* Ni2InSb (Immm), at 6 GPa: DFT (PBE) (remark: without LO-TO splitting) maximum zone-center phonon frequency (no LO-TO splitting) 159 cm-1
* 2H-tungsten diselenide, -0.8% (0001) biaxial strain: PBE+D3(BJ) (remark: without LO-TO splitting) maximum zone-center phonon frequency (no LO-TO splitting) 308 cm-1 [expt.: unstrained WSe2 (P63/mmc): highest zone-centre phonon 310 cm⁻¹ (resonant Raman scattering)]